Pb10ZnCr6Si2O32F2 (P-1): theory against experiment

Volume. Calculations give 14.87 Å³/atom with r2SCAN. In the lab it is 14.85 Å³/atom (diffraction).

Density. Calculations give 6.44 g/cm³ with r2SCAN. Experiment gives 6.43 g/cm³ (hemihedrite, single crystal, X-ray diffraction).